How well do first-principles methods describe GdIn3 (Pm-3m)?

### Lattice constant a
| source | value | notes |
|---|---|---|
| AM05 | 4.589 Å | calculated |
| r2SCAN+rVV10 | 4.602 Å | calculated |
| LAK | 4.737 Å | calculated |
| GGA-PBE | 4.675 Å | calculated |
| GGA-PBEsol | 4.581 Å | calculated |
| LDA | 4.522 Å | calculated |
| HSE | 4.647 Å | calculated |
| PBE0 | 4.641 Å | calculated |
| r2SCAN+D4 | 4.613 Å | calculated |
| r2SCANh | 4.632 Å | calculated |
| BLYP | 4.799 Å | calculated |
| r²SCAN | 4.639 Å | calculated |
| optB88-vdW | 4.662 Å | calculated |
| revPBE+D3 | 4.576 Å | calculated |
| measured | 4.606 Å | powder, 297 K, X-ray diffraction |
| measured | 4.607 Å | single crystal, 295 K, X-ray diffraction |
| measured | 4.61 Å | AuCu3 type, X-ray diffraction |